At the SevenNet-0+D3(BJ) (machine-learned potential) level, Ga4AsSb3 in Amm2 (+0.5% uniaxial strain along [010]) shows a strain energy per atom of 0.087 meV/atom and a uniaxial stress (tension positive) of 0.218 GPa.

According to DFT-PBE, trigonal Zn6SSe3Te2 in P3m1, trigonal (at 3 GPa) has a V/N of 23.6 Å3/atom.

According to SevenNet-0 (machine-learned potential), trigonal Sc2AlN3 in P-3m1, trigonal (+1.2% uniaxial strain along [0001]) has a V/N of 10.5 Å3/atom.

According to RPBE, cubic NiAu2Sn in F-43m, cubic has a density of states within about 0.2 eV of the Fermi energy of 0.569 states/eV per atom and an average Fermi velocity of 6.082 10⁵ m/s.

At the PET-MAD-S 1.6 (machine-learned potential) level, rhombohedral MgPbPAs in R3m, rhombohedral shows an elastic stiffness constant C44 of 18.34 GPa, a Poisson's ratio (Voigt–Reuss–Hill average) of 0.320, an isotropic aggregate VP of 3.819 km s⁻¹, a polycrystalline shear wave velocity of 1.965 km s⁻¹ and a Debye temperature from elastic constants of 215.9 K.

According to SevenNet-0+D3(BJ) (machine-learned potential), NaLaS2 in I41/amd (started as I41/amd) has a heat of formation of -1.98 eV per atom.

According to DFT-PBEsol, Cr2HF in P-4m2 (at 3 GPa) (remark: not the ground state) has a density of states within about 0.2 eV of the Fermi energy of 1.107 states/eV per atom, an average Fermi velocity of 1.710 10⁵ m/s, a spin polarisation of the electronic states near the Fermi level of 62.39 % and a maximum local spin moment of 1.405 Bohr magnetons.

According to GW (G₀W₀@PBE), wurtzite GaP in P63mc has a calculated energy band gap of 2.04 eV. When GaP (P63mc) is measured, the band gap is 2.19 eV (nanostructure, film, 10 K, photoluminescence excitation).

According to DFT (LDA), a sheet of PbZrBr6 (-1.5% biaxial strain in its plane) has a strain energy per atom of 1.398 meV/atom and an average in-plane stress (tensile positive) of -0.273 N/m.

At the DFT-r2SCAN level, 1T-PtSe2 in P-3m1, trigonal shows a N(EF) of 0.210 states/eV per atom.

According to CHGNet 0.3.0 (machine-learned potential), a freestanding sheet of HfTi2Se6 has an average in-plane Young's modulus Y2D of 24.10 N/m.

According to optB88-vdW, monoclinic Pd2Se3S in P2_1, monoclinic (+1.5% biaxial strain in the (001) plane, other dimensions held) has a density of states within about 0.4 eV of the Fermi energy of 0.292 states/eV per atom.

According to DFT-PBEsol, hexagonal NiCd in P-6m2, hexagonal (remark: doubtful) has an average Fermi velocity of 4.221 10⁵ m/s.

According to DFT-r2SCAN, trigonal Cd3SeTe2 in P3m1, trigonal has a heat of formation of -0.61 eV per atom.

According to DFT (LDA), SnSi3O8 in R3m has a ρ of 2.380 g/cc, an average nearest-neighbor distance ⟨dNN⟩ of 1.626 angstrom, an a of 5.410 angstrom, a unit-cell edge length c of 27.32 angstrom and an average distance from the Sn site to its 4 nearest neighbors of 1.871 angstrom.

According to DFT-PBEsol, rhombohedral In5PSb4 in R3m, rhombohedral (-2.25% uniaxial strain along [0001]) (remark: doubtful) has a density of states within about 0.2 eV of the Fermi energy of 0.052 states/eV per atom.

At the DFT-r2SCAN level, RbTl2CoO3 in Pmmn shows a maximum local spin moment of 2.780 Bohr magnetons.

According to MACE-MPA-0+D3(BJ) (machine-learned potential), cubic Cs2GeI6 in Fm-3m, cubic has a V/N of 41.5 Å3/atom.

According to DFT-PBE, beta-MoSi2 in P6_222, hexagonal has an elastic stiffness constant C44 of 141.2 GPa.

According to DFT-PBE, Sn3Sb2 in Pn-3m has a heat of formation of 0.19 eV per atom.

At the DFT-PBEsol level, orthorhombic TaMoCo2 in Cmmm, orthorhombic shows an a of 5.340 angstrom, a unit-cell edge length b of 7.252 angstrom, a unit-cell edge length c of 2.688 angstrom, a ρ of 12.59 g/cc and an average nearest-neighbor distance ⟨dNN⟩ of 2.622 angstrom.

At the DFT-PBE level, hexagonal ScNbInC in P6_3mc, hexagonal shows an a of 3.249 angstrom, a unit-cell edge length c of 14.86 angstrom, a ρ of 6.472 g/cc and an average nearest-neighbor distance ⟨dNN⟩ of 2.435 angstrom.

At the MACE-MPA-0 (machine-learned potential) level, tetragonal Ru2PtNiAl4 in P4/mmm, tetragonal shows a V/N of 13.4 Å3/atom.

According to PET-MAD-S 1.6 (machine-learned potential), monoclinic W3MoSi8 in P2/m, monoclinic has a heat of formation of -0.35 eV per atom.